Simulation summary

formula & symmetry & system & method & result & measured \\
\hline
Ru3NbTa2 & P4/mmm & - & DFT-PBEsol & ΔHf -0.27 eV per atom & - \\
ZnBeCd3SeTe4 & C222 & - & DFT-PBE & ΔHf -0.44 eV per atom & - \\
H2CdGeO4 & Pm & -3% biaxial strain in the (001) plane & DFT-PBEsol & V/N 8.6 Å^3/atom & - \\
PbSiCl6 & P312 & - & PBE+D3(BJ) & ΔHf -1.16 eV per atom & - \\
Zr2VCN2 & Immm & - & DFT-PBE & mass density 6.666 g/cm^3; average distance from each atom to its closest neighbor 2.218 Å; cell parameter a 3.212 Å; b-axis lattice constant 4.436 Å; c-axis lattice parameter 9.561 Å; average distance from the V site to its 6 nearest neighbors 2.225 Å & - \\
Bi8Zn7RuMn8 & Fm-3m & - & DFT-PBE & magnetization M 0.00 Bohr magnetons per atom & - \\
ZrSi2O6 & C222 & at 4.5 GPa & DFT-r2SCAN & CBM effective mass 0.58 m_0 & - \\
antiperovskite GaMn3C & - & - & DFT-r2SCAN & magnetization M 1.70 Bohr magnetons per atom & saturation moment per atom = 0.6622 μB (powder, in a saturating field, 4.2 K, high-field magnetisation) \\